Simulation summary

Ca2Sc2O5 [P4/mmm] by rigid-ion Morse (force field) → min. optical phonon freq. at Γ (imag. as negative) -105.1 cm^-1
Cr1 Cu1 Te2 [R-3m, rhombohedral], under 4 GPa by HSE → mean atomic volume 26 Å3/atom
Hg5 Pb3 Te8 [P3m1, trigonal] by GAM (remark: doubtful: it includes the strain energy of another functional's geometry) → E_f -0.1 eV atom⁻¹
Li1 Pb2 Rb1 S3 [Cm, monoclinic] by GGA-PBEsol → calculated minimum direct energy gap 1.603 eV
Nb1 Pt1 S8 Sn2 [P2/m, monoclinic] by vdW-DF2 → density of electronic states g(E) within roughly 0.4 eV on either side of the Fermi level 0.253 states/eV per atom
CsRbOsCl4Br2 [I-4m2] by PET-OMat-S (machine-learned potential) → min. optical phonon freq. at Γ (imag. as negative) 29.26 cm^-1
Se2 Te1 Zr1 [Pm, monoclinic], lattice parameters set to ZrTeS2 values by r²SCAN+D3(BJ) → mean nearest-neighbour (NN) spacing 2.652 angstrom, average distance from the Se site to its first coordination shell 2.715 angstrom
SbGaCl6 [R-3] by HSE → calculated VBM–CBM gap 2.8 eV
CrRh2 [Cm] by HSE → density of electronic states g(E) within roughly 0.2 eV on either side of the Fermi level 0.743 states/eV per atom
Mo1 Te4 Ti1 [P2/m, monoclinic], lattice parameters set to HfTiTe4 values by HSE → calculated VBM–CBM gap 0.0 eV
BaSrCuAsO [Cm] by r²SCAN+D4 → E_f -1.6 eV atom⁻¹
Mo1 W1 [Cmm2, orthorhombic], +2% (001) biaxial strain by r²SCAN → mean atomic volume 16 Å3/atom
Pb2 S3 Te1 Zn2 [Amm2, orthorhombic], under 1 GPa by SCAN0 → calculated minimum direct energy gap 2.484 eV
K2ZrF4Br2 [I4/mmm] by LDA → min. optical phonon freq. at Γ (imag. as negative) 21.43 cm^-1
As3 B2 In2 N1 [Amm2, orthorhombic] by PET-OMat-S (machine-learned potential) → mean atomic volume 18 Å3/atom
Ba1 H1 I1 Se1 [P6_3mc, hexagonal], lattice parameters set to BaHSI values by r²SCAN → elastic stiffness c33 22.73 GPa, elastic stiffness c44 11.36 GPa, Poisson's ratio (Hill) 0.403
CsBi4Te6 [C2/m], -1% biaxial strain in the (100) plane by PET-OMAD-S (machine-learned potential) → mean atomic volume 36 Å3/atom; vs experiment: unstrained CsBi4Te6 (C2/m): volume 36.49 Å³/atom (293 K, diffraction)
Hf4 N3 [R-3m, rhombohedral], +3% (0001) biaxial strain by r²SCAN → density of electronic states g(E) within roughly 0.2 eV on either side of the Fermi level 0.303 states/eV per atom, strain energy per atom 34.52 meV/atom, mean biaxial stress (tension positive) 13.59 GPa
Cs1 P1 Zn1 [P-6m2, hexagonal] by GGA-PBEsol → hole effective mass m_h* harmonically averaged over directions 0.241 m_0, Hill-averaged shear modulus G_H 25.14 GPa, Young's modulus (Voigt–Reuss–Hill average) 61.95 GPa, elastic stiffness c11 99.63 GPa, elastic stiffness c12 30.38 GPa
Sc2InSbO6 [R3] by SevenNet-0 (machine-learned potential) → Hill-averaged shear modulus G_H 45.48 GPa, Young's modulus (Voigt–Reuss–Hill average) 120.7 GPa, elastic stiffness c11 200.6 GPa, elastic stiffness c12 117.9 GPa, elastic stiffness c13 74.70 GPa, elastic stiffness c33 145.2 GPa
Ga1 Hg2 Na1 S4 [I-42m, tetragonal], +1.5% (001) biaxial strain by LDA → hole effective mass m_h* harmonically averaged over directions 0.303 m_0
As1 Pd2 Rh2 Sb1 [P4mm, tetragonal], [110] axis strained uniaxially by +1% by r²SCAN → a 3.962 angstrom, lattice constant c 6.369 angstrom, theoretical density 10.22 g/cc, mean nearest-neighbour (NN) spacing 2.475 angstrom, shortest Pd–X distance (X in the first shell) 2.454 angstrom, largest Pd–ligand distance in the first coordination shell 2.909 angstrom
B4 Mo1 Ti3 [R-3m, rhombohedral] by PBEsol+DMFT → largest long-lived d-shell local moment in the paramagnetic state 0.019 Bohr magnetons, largest instantaneous d-electron local moment 1.698 Bohr magnetons, effective mass enhancement 1.063
Cr2 In1 Mo3 V6 [Immm, orthorhombic] by r²SCAN → density of electronic states g(E) within roughly 0.4 eV on either side of the Fermi level 0.777 states/eV per atom
C2 Ga2 Nb1 Zr3 [P-3m1, trigonal], ordered, space group P-3m1, 17% unlike pairs by vdW-DF (remark: doubtful: it includes the strain energy of another functional's geometry) → relative energy E_rel (reference: P3m1 ordering) 0.033 meV/atom
Ag1 Al1 Sc4 Se8 [P-42m, tetragonal] by GGA-PBEsol (remark: doubtful) → electron band mass 1.90 m_0
Co5 Mg1 V4 [P4/mmm, tetragonal] by SevenNet-0 (machine-learned potential) → Hill-averaged shear modulus G_H 30.85 GPa, Young's modulus (Voigt–Reuss–Hill average) 87.20 GPa, elastic stiffness c11 177.1 GPa, elastic stiffness c12 157.3 GPa, elastic stiffness c13 160.1 GPa, elastic stiffness c33 210.7 GPa
In1 P1 Te1 Zn1 [R3m, rhombohedral] by PET-OMAD-S (machine-learned potential) → mean atomic volume 27 Å3/atom
Co4 Pd1 Ru3 [P-6m2, hexagonal] by OFR2 (remark: not the ground state) → magnetic moment per atom 0.8 μB/atom
F3 P1 [P6_3, hexagonal], under 3 GPa by rev-vdW-DF2 (remark: doubtful) → electron band mass 1.77 m_0
Bi1 Ni1 Pd6 [P4/mmm, tetragonal], [001] axis strained uniaxially by +2% by PBEsol+DMFT → calculated VBM–CBM gap 0.0 eV
Co1 Ga2 Sr1 Zn1 [P4/mmm, tetragonal] by optB88-vdW+SOC → density of electronic states g(E) within roughly 0.2 eV on either side of the Fermi level 0.735 states/eV per atom